Computed values

Q: What does PBEsol give for HfZrCr4 [P-3m1]?
A: The computed band gap is 0.00 eV.

Q: What does HSE06 give for Al2 Mg3 O6 [R3m, rhombohedral]?
A: The volume is 10.4 Å³/atom.

Q: What does HSE06+D3(BJ) give for As4Te3 [R-3m]?
A: The D(E) averaged from about 0.2 eV below to about 0.2 eV above E_F is 0.064 states/eV per atom.

Q: What does r2SCAN+rVV10 give for Br6 In2 Rb1 Y1 [R3, rhombohedral] (using the RbYIn2Cl6 cell parameters)?
A: The computed minimum vertical band gap is 3.194 eV.

Task: estimate the r2SCAN result for Cr3Mo5 [Im-3m].
Answer: ρ 9.340 g cm⁻³, average nearest-neighbor distance 2.638 angstrom, cell length a 6.092 angstrom and average of the 8 shortest interatomic distances from the Cr site 2.638 angstrom

Task: estimate the PBEsol result for Ga1 Li1 Ni1 Ru1 [F-43m, cubic].
Answer: bulk modulus K 160 GPa

Task: estimate the HSE06 result for Ag2 Al3 Mo2 Ni1 [P4mm, tetragonal].
Answer: speed of sound (shear waves, polycrystal) 2.779 km/s and θ_D^el 373.1 K

Task: estimate the HLE16 result for Zn2Hg2SeTe3 [Cm].
Answer: computed band gap 0.33 eV

Q: What does r2SCAN give for Pd2 Ru3 Ta3 [Pmmm, orthorhombic] (biaxial ε_∥ = -1.5%, (100) plane)?
A: The volume is 15.1 Å³/atom.

Q: What does PBEsol give for K2MgCoH6 [P-3m1]?
A: The ΔE_f is -0.26 eV per atom.

Task: estimate the LDA result for CO2 (carbon dioxide) [Cmce, orthorhombic].
Answer: volume 12.4 Å³/atom
Experimentally, CO2 (Pa-3) has a volume of 14.82 Å³/atom (150 K, diffraction).

Q: What does optB88-vdW give for La4Zn3 [R-3]?
A: The volume is 27.3 Å³/atom.

Task: estimate the rev-vdW-DF2 result for Mo2 S8 Sn1 Ti1 [P2/m, monoclinic] (external pressure of 4 GPa).
Answer: volume 17.8 Å³/atom

Q: What does rev-vdW-DF2 give for PtSCl2 [P-1] (+2.4% biaxial strain in the (100) plane, other dimensions held)?
A: The elastic strain energy is 3.869 meV atom⁻¹ and the mean in-plane stress σ_∥ (positive = tensile) is 1.334 GPa.

Task: estimate the r2SCAN+rVV10 result for V3Pt5 [P4/mmm].
Answer: volume 14.2 Å³/atom

Q: What does HSE06 give for MoCrSb4 [Cm] (-1.2% biaxial strain in the (001) plane)?
A: The magnetization M is 0.00 μ_B/atom.

Q: What does r2SCAN+rVV10 give for alpha-tin(II) selenide [Pnma, orthorhombic]?
A: The volume is 27.4 Å³/atom.
In experiments on SnSe (Fm-3m), the volume is 27.27 Å³/atom (diffraction).

Task: estimate the r2SCAN result for Co1 Mo2 Rh1 [P4/mmm, tetragonal].
Answer: θ_D^el 498.7 K

Q: What does HSE06 give for Co1 La2 Pb4 Ru3 [P-4m2, tetragonal]?
A: The bulk modulus K is 95 GPa.

Task: estimate the PBEsol result for Sr3MoS6 [C2/m].
Answer: D(E) averaged from about 0.2 eV below to about 0.2 eV above E_F 0.232 states/eV per atom

Task: estimate the HSE06 result for La5 Zn3 [P63/mcm, hexagonal].
Answer: D(E) averaged from about 0.4 eV below to about 0.4 eV above E_F 0.982 states/eV per atom

Q: What does PBEsol give for Ag1 F6 Rb1 Si1 [P312, trigonal] (remark: doubtful)?
A: The directionally averaged hole effective mass (harmonic mean) is 8.199 mₑ, the Poisson's ratio (Voigt–Reuss–Hill average) is 0.359, the speed of sound (shear waves, polycrystal) is 1.524 km/s and the θ_D^el is 197.9 K.

Q: What does MACE-MPA-0+D3(BJ) (machine-learned potential) give for C26H18Se2 [P-1, triclinic] (external pressure of 4 GPa)?
A: The volume is 9.1 Å³/atom.
Experiment gives C26H18Se2 (P-1) at ambient pressure a volume of 11.06 Å³/atom (292 K, diffraction).

Task: estimate the WC result for Mo15 Ta1 [Pm-3m, cubic].
Answer: D(E) averaged from about 0.4 eV below to about 0.4 eV above E_F 0.613 states/eV per atom

Task: estimate the BEEF-vdW result for Au2 Pd3 Ti1 [Cmmm, orthorhombic].
Answer: ΔE_f -0.40 eV per atom

Task: estimate the PBEsol result for LiLa2AuO2Te2 [P-4m2] (remark: doubtful).
Answer: average high-frequency dielectric constant 9.009 and n_avg (long-wavelength limit, mean over directions) 3.002

Task: estimate the optPBE-vdW result for Bi1 Ca1 F6 [P-3, trigonal].
Answer: D(E) averaged from about 0.4 eV below to about 0.4 eV above E_F 0.857 states/eV per atom

Q: What does HSE06 give for Cs2 F5 K1 O1 Sn1 [I4mm, tetragonal] (uniaxial [110] strain of -2.4%)?
A: The computed band gap is 4.75 eV.

Task: estimate the LDA result for B1 Mg1 N1 Pd1 [P4/nmm, tetragonal] (remark: doubtful: it includes the strain energy of another functional's geometry).
Answer: ΔE_f -0.70 eV per atom

Task: estimate the DD-r2SCANH result for α-niobium(IV) oxide [I41/a, tetragonal].
Answer: computed band gap 1.42 eV
When NbO2 (I41/a) is measured, the band gap is 0.88 eV.

Q: What does MS2 give for Tl2Se (dithallium selenide) [P-3m1, trigonal]?
A: The volume is 30.5 Å³/atom.

Task: estimate the rev-vdW-DF2 result for CdPO2F [P21/m].
Answer: ΔE_f -1.69 eV per atom